Simulation summary

compound	symmetry	case	theory	remark	result	observed
LaAuAl	Imm2, orthorhombic	-	DFT (PBEsol)	-	elastic-constant Debye temperature T_D 222.8 K	-
Rb₆TeSe₅	P31m, trigonal	-	DFT (PBEsol)	doubtful	average high-frequency dielectric constant 4.049; isotropically averaged refractive index n(λ → ∞) 2.012	-
ZnSnBi₂	I4̄2d, tetragonal	-	DFT (PBEsol)	-	ΔH_f 0.11 eV per atom	-
FeRuAg₂O₈	I4̄, tetragonal	-	PBEsol+DMFT	-	largest screened d-shell local moment in the paramagnetic phase 1.074 Bohr magnetons; largest instantaneous d-shell magnetic moment 1.996 Bohr magnetons	-
LaYAu₄	P4/mmm, tetragonal	-	MACE-MPA-0 (machine-learned potential)	-	bulk modulus K 79 GPa	-
PdZn₃ (100) surface	I4/mmm, tetragonal	7.5 Å thick film	optB88-vdW	doubtful: it includes the strain energy of another functional's geometry	surface energy σ 1.21 J m-2	-
CaCuPtO₄	Imma, orthorhombic	Vac_Cu (q = 0) defect, 28-site supercell	PBEsol+DMFT	-	largest screened d-shell local moment in the paramagnetic phase 0.947 Bohr magnetons; largest instantaneous d-shell magnetic moment 0.990 Bohr magnetons	-
Li2O	Pnma	(001) surface, 11.7 Å film	r2SCAN meta-GGA	-	theoretical band gap 3.11 eV	bulk Li2O (Fm-3m): band gap 8.0 eV
chalcopyrite ZnGeAs₂	-	Bi_As defect, 1 of 16 replaced	r2SCAN meta-GGA	-	substitution energy 1.12 eV	-
TiV₃Mo₄Pd₄	I4mm, tetragonal	-	r2SCAN meta-GGA	-	mean density of states in a window of roughly ±0.4 eV centred on E_F 0.754 states/eV per atom; energy of mixing ΔE_mix (reference states: VMoPd and TiMoPd, both in space group P4/nmm) -6.202 meV atom⁻¹	-
Cd₂Hg₂SeTe₃	Pmm2, orthorhombic	Vac_Te (q = 0) defect (site 2 of 2), 32-atom cell, chemical potentials of the pure elements	DFT (PBEsol)	-	formation energy 2.00 eV	-
IrIn	C2/m	(100) surface, 12.0 Å film	r2SCAN meta-GGA	-	vacuum work function 4.14 eV	-
CsAgPbF₆	P312, trigonal	Ga_Pb defect, Ga doping level: 25%	r2SCAN meta-GGA	-	lattice parameter a 5.999 Å; c-axis length 6.217 Å; average distance from the dopant site to its 6 nearest neighbors 1.904 Å; volumetric strain based on volume per atom -4.764 %	-
orthorhombic Cu₂GeSe₃	Imm2, orthorhombic	Al_Ge defect, 1 of 5 replaced	r2SCAN meta-GGA	-	lattice parameter a 3.919 Å; length of lattice vector b 11.75 Å; c-axis length 5.595 Å; average distance from the dopant site to its 4 nearest neighbors 2.417 Å; volumetric strain based on volume per atom -0.499 %	-
RuRh₃ (100) surface	I4/mmm, tetragonal	7.5 Å thick film	HSE06 hybrid DFT	-	mean density of states in a window of roughly ±0.2 eV centred on E_F 1.172 states/eV per atom	-
InAl₃As₃Sb	C2, monoclinic	As_Al (q = 0) defect (next to 2 As and 2 Sb), 48-atom cell, chemical potentials of the pure elements	HSE06 hybrid DFT	doubtful: it includes the strain energy of another functional's geometry	formation energy 2.24 eV	-